When Ca3Ag2Sn2As4 (P-3m1) is calculated with r2SCAN+rVV10, the average volume per atom is 25.2 Å^3/atom.
When beryllium telluride (BeTe) (F-43m) is calculated with B3PW91, the computed direct band gap is 4.888 eV. As measured, it has a smallest direct gap of 4.2 eV.
When PdCu2Zn2 (R-3m) is calculated with WC, the computed band gap is 0.00 eV.
We ran HSE06+D3(BJ) on C32H30O8S2 (P-1) (at 1.5 GPa) (remark: doubtful: the cell isn't fully relaxed) and found that its average volume per atom is 8.8 Å^3/atom. When C32H30O8S2 (P-1) at ambient pressure is measured, the volume is 9.78 Å³/atom (100 K, diffraction).
We ran WC on BaPtGe2 (R-3m) and found that its DOS within ~0.2 eV of EF is 0.385 states/eV per atom and its mean Fermi speed is 5.774 10⁵ m/s.
We ran PET-OMat-S (machine-learned potential) on Ti2FeIr2PdAl2 (P-4m2) and found that its K0 is 198 GPa.
When HfTaS2Te2 (P3m1) is calculated with r2SCAN+rVV10, the cell length a is 3.656 Å, the c-axis length is 12.82 Å, the crystal density is 7.598 g cm⁻³ and the mean distance to the closest neighbouring atom is 2.617 Å.
We ran r²SCAN on MgCuAgZn6 (Cm) (biaxially strained by +1.5% in the (010) plane) and found that its average volume per atom is 14.7 Å^3/atom.
We ran GGA-PBEsol on ScNiO3 (R3c) and found that its ΔHf is -2.19 eV/atom.
We ran GGA-PBEsol on BaNi2Zn3 (Cmcm) and found that its DOS within ~0.4 eV of EF is 0.578 states/eV per atom.
We ran GGA-PBEsol on FePtF6 (P-31c) (FM) and found that its ΔHf is -1.60 eV/atom.
We ran PET-OMat-S+D3(BJ) (machine-learned potential) on Zn4SnTe4Se (Cm) and found that its wavenumber of the lowest-lying optical phonon at the Brillouin zone centre (negative if imaginary) is 26.58 cm⁻¹.
When PbGe4 (R-3m) is calculated with r²SCAN, the ΔHf is 0.11 eV/atom.
We ran r²SCAN on an isolated sheet of WReSeS3 (-2% uniaxial strain along the shortest lattice vector) and found that its DOS within ~0.2 eV of EF is 0.445 states/eV per atom, its strain energy Es is 3.529 meV per atom and its in-plane uniaxial stress (+ tensile, − compressive) is -1.949 N/m.
When Mg3Hg3Se4Te2 (P3m1) (at 1 GPa) is calculated with WC, the average volume per atom is 29.4 Å^3/atom.
When AlAsO4 (P1) is calculated with GGA-PBEsol, the ΔHf is -1.87 eV/atom. Measurements on AlAsO4 (P3121) find a formation enthalpy of -1431.1 kJ/mol, or -2.4721 eV/atom (298.15 K).